| Compound | Symmetry | System | Functional | Remark | Result | expt. |
|---|---|---|---|---|---|---|
| VGe$_2$ (11$\bar{2}$0) | P6$_2$22, #180 | 4.0 Å film | PBEsol | - | DOS within ~0.2 eV of E$_F$ 0.710 states/eV per atom | - |
| WPd12Sn3 | P4/mmm | neutral W-on-Pd antisite (site 1 of 5), 32-atom cell, from the pure elements | r2SCAN+D3(BJ)-ATM | - | energy of formation 0.76 eV | - |
| CoPdZn2 | P4/mmm | (110) surface, 6.2 Å film | r2SCAN | - | mean nearest-neighbor separation 2.493 Å; slab thickness between the outermost nuclei 4.351 Å; shortest interatomic distance 2.411 Å | - |
| BaTlAs (11$\bar{2}$0) | P3m1, #156 | 11.5 Å film | HISS+SOC | - | E$_{vac}$ − E$_{VBM}$ 3.74 eV | - |
| AuAlS$_2$ | R$\bar{3}$m, #166 | - | HSE06 | - | calculated largest energy gap near the Fermi level 2.485 eV; calculated electronic gap between occupied and empty levels 2.485 eV | - |
| β-Mn$_3$Al$_9$Si | - | Ga replacing Al (13-fold site), 1 in 18 | LDA | doubtful: it includes the strain energy of another functional's geometry | substitutional energy 0.31 eV | - |
| AuIn | P63/mmc | (10-10) surface, 7.4 Å film | HSE06 | doubtful: it includes the strain energy of another functional's geometry | surface energy γ 0.63 J m⁻² | - |
| Hf$_4$ZrCu | P4/mmm, #123 | - | TM | - | DOS within ~0.2 eV of E$_F$ 1.052 states/eV per atom | - |
| Ba$_2$CoB$_2$O$_6$ (1 0 0) | C2/m, #12 | 4.2 Å film | HSE06 | not the ground state | maximum atom-resolved spin moment 2.670 μ_B | - |
| Bi$_2$OSF$_2$ (1 1 0) | Pmc2$_1$, #26 | 10.3 Å film | LDA | - | E$_{vac}$ − E$_{VBM}$ 6.85 eV | - |
| ordered CdSe$_{0.5}$Te$_{0.5}$ | P4/nmm, #129 | - | PET-MAD-S 1.6 (machine-learned potential) | - | cell volume per atom 25.8 Å³ per atom | - |
| cubic BaSi$_2$ | - | Be replacing Si, 12.5% Be | AM05 | - | net spin magnetic moment per cell 0.082 μ_B; maximum atom-resolved spin moment 0.010 μ_B | - |
| ScNi$_2$Ge$_2$ (1 0 0) | I4/mmm, #139 | 7.7 Å film | PBEsol | - | surface energy γ 1.75 J m⁻² | - |
| Zr$_3$S (0 1 0) | Cmcm, #63 | 10.0 Å film | PBEsol | - | DOS within ~0.2 eV of E$_F$ 1.100 states/eV per atom | - |
| Y2RuPt3Ga4 | P-4m2 | neutral Pt-on-Ga antisite (site 1 of 3), 30-atom cell | PBEsol+DMFT | - | maximum long-time d-shell magnetic moment in the paramagnetic phase 0.059 μ_B; maximum short-time (τ = 0) d-shell moment 1.445 μ_B | - |
| Sc$_4$IrAl$_3$ | Pmmm, #47 | neutral Ir antisite on the Sc site (next to 4 Al, 4 Ir and 6 Sc), 32-atom cell | r2SCAN+SOC | - | DOS within ~0.4 eV of E$_F$ 0.417 states/eV per atom | - |
| Mg$_6$CdZnO$_8$ | C2/m, #12 | neutral F interstitial defect, 32-atom cell | PBEsol | - | net spin magnetic moment per cell 1 μ_B; maximum atom-resolved spin moment 0.475 μ_B | - |
| h-YInO$_3$ | - | Sr replacing Y (site 2 of 2), 1 in 6 | HSE06 | - | calculated largest energy gap near the Fermi level 3.211 eV; calculated electronic gap between occupied and empty levels 0.000 eV; net spin magnetic moment per cell 1 μ_B; maximum atom-resolved spin moment 0.096 μ_B | undoped YInO3 (P63cm): band gap = 3.8 eV (powder, diffuse reflectance edge) |
| HfTa$_3$C$_2$ | P$\bar{3}$m1, #164 | - | PBEsol | - | c$_{33}$ 454.5 GPa; c$_{44}$ 63.88 GPa; Poisson's ratio (Hill) 0.303 | - |
| Sr$_4$Ni$_4$SbAs$_3$N$_2$ | P1, #1 | - | WC | doubtful: it includes the strain energy of another functional's geometry | formation energy from the elements -0.73 eV per atom | - |
| RbAgH$_2$Br$_4$ | I222, #23 | - | PBEsol | - | calculated largest energy gap near the Fermi level 2.884 eV; calculated electronic gap between occupied and empty levels 2.884 eV | - |
| MgRh$_4$Al$_3$ | P4/mmm, #123 | neutral He interstitial defect, 32-atom cell | r2SCAN+SOC | - | DOS within ~0.4 eV of E$_F$ 0.188 states/eV per atom | - |
| YAgS2 | C2/m | (110) surface, 11.5 Å film | HISS+SOC | - | conduction band minimum below the vacuum level 2.65 eV | - |
| Ta$_5$Mo$_3$ | P4/mmm, #123 | neutral vacant Ta site (site 3 of 3), 32-atom cell, Mo-rich | PBEsol | - | energy of formation 4.03 eV | - |